Simulation summary

* rhombohedral Bi2FeAlO6 in R3, Pb replacing Bi (site 2 of 2), 1/6 substitution: DFT-PBE substitution energy 1.0 eV
* monoclinic ScInAl2N4 in Pm, neutral Li interstitial defect, periodic cell with 32 atoms: DFT-PBE max. displacement of host atoms 0.240 angstrom
* monoclinic InGa3AlN5 in Cm, neutral Ga vacancy (site 3 of 3), 30-atom cell, μ_i = μ_i(pure element): MACE-MPA-0 (machine-learned potential) formation enthalpy 6.6 eV
* monoclinic ordered GeS0.5Se0.5 in P2_1/m: DFT (LDA) calculated energy gap 0.9 eV [measured: GeS0.5Se0.5 (alloy, Pnma): band gap = 1.28 eV (optical absorption)]